Computed values

When Cd2ZnSe3 (Cmc2_1) is calculated with HSE06+D3, the calculated min. direct gap is 1.88 eV, the calculated band gap with SOC is 1.75 eV, the density is 5.67 g/cm³ and the E_compound − E_competing phases is 4 meV/atom. Measurements on Cd2ZnSe3 (alloy, P63mc) find a band gap of 1.99 eV (295 K, photoluminescence).
We ran HSE06 fit to orders on Tl3FeO6 (R-3) (transition: Curie) and found that its TC^MFA (HSE06 total-energy mapping) is 39 K, its Curie–Weiss temperature ΘCW from a spin-model fit to HSE06 energies of magnetic orders is -68 K and its spin-wave bandwidth (HSE06, total-energy mapping) is 4 meV.
When β-CuB4O7 is calculated with HSE06, the formation enthalpy is -2.20 eV per atom.
We ran r2SCAN on gamma-LiBO2 and found that its density is 2.90 g/cm³, its E_compound − E_competing phases is -25 meV/atom and its cohesive energy of the solid is 5.92 eV per atom. In the lab, LiBO2 (P21/c) shows a density of 2.18 g/cm³.